Computed values

DFT (r2SCAN) predicts that the (10$\bar{1}$0) surface of GaNi$_2$ in P6$_3$/mmc (non-spin-polarized) has a specific surface energy of 1.98 J m-2.
hybrid DFT (HSE06) predicts that InS$_6$Sc$_3$ in Fdd2 (carriers: holes) has a minimum effective mass of holes over all directions at the HSE06 level of 0.52 m₀, a HSE06 hole effective mass along the heaviest direction of 2.54 m₀, an assured hole DOS mass m$_{dh}$ calculated with the HSE06 hybrid functional of 0.97 m₀, a hole Fermi surface complexity factor (HSE06) of 1.2, an assured valence-band Fermi surface complexity factor N$_v$*K* from HSE06 of 1.2 and a minimum same-k energy spacing between the topmost valence band and the next near the valence band maximum in HSE06 of 0.00 eV.
DFT (r2SCAN) gives NiTc$_2$U in I4/mmm an E$_f$ of 0.07 eV atom⁻¹.
DFT (r2SCAN) gives the (010) surface of NbO$_4$Zr in C2/m an ionization potential of 3.75 eV.
r2SCAN+U gives B$_2$FeInO$_6$ in R$\bar{3}$ an energy cost of the most favourable interchange of two atoms of different species of 0.36 eV.
vdW-DF3-opt2 gives CaSb$_4$Te$_7$ in P$\bar{3}$m1 a magnetic moment per atom of 0.00 μ_B/atom.
r2SCAN+U gives Na3TlFe2O6 in C2/m an E$_f$ of -1.59 eV atom⁻¹.
hybrid DFT (HSE06) predicts that As$_2$BaO$_7$Zn in P2$_1$/c has a computed E$_g$ (direct) of 5.13 eV and a computed SOC-corrected band gap of 5.13 eV.
HSEsol predicts that SiCH4Br in Pbca has a computed E$_g$ (direct) of 6.05 eV, a computed SOC-corrected band gap of 5.98 eV, a mass density of 1.99 g/cm3 and an energy above the convex hull of competing phases of 83 meV per atom.
DFT (r2SCAN) gives Mg$_7$NbO$_{16}$ in R3 a computed bandgap of 1.86 eV.
DFT (r2SCAN) gives the (130) surface of GeS$_4$Sc$_6$ in Cmcm (remark: on (130), next to Sc) a r2SCAN H$_2$* dissociation barrier of 0.06 eV, a H$_2$ dissociated-state energy with the fragments next to each other (r2SCAN meta-GGA) of -1.07 eV and a r2SCAN saddle-point energy for H$_2$ dissociation of -0.15 eV.
Experimentally, SrRuO3 (Pnma) has a shear modulus of 60.1 GPa (sound velocities) and a Young's modulus of 161 GPa (sound velocities). DFT (r2SCAN) predicts that cubic SrRuO3 in Pm-3m has a G-modulus of 95 GPa and a Young's modulus of 244 GPa.
r2SCAN+U gives n = 2 Ruddlesden–Popper O$_7$Sr$_3$Ti$_2$ a magnetic moment per atom of 0.00 μ_B/atom.
r2SCAN+rVV10 gives BiHSr2 in No. 129 a mass density of 5.75 g/cm3, an energy above the convex hull of competing phases of -27 meV per atom and a cohesive energy E$_c$ of 3.19 eV atom⁻¹.
r2SCAN+rVV10 gives the (101) surface of Cl$_5$CuK$_2$ in Pnma (remark: perhaps lowered by a distortion) a specific surface energy of 0.28 J m-2.
DFT (r2SCAN) predicts that the (100) surface of Al$_2$AuTh in Cmcm has an E$_{vac}$ − E$_F$ of 3.85 eV.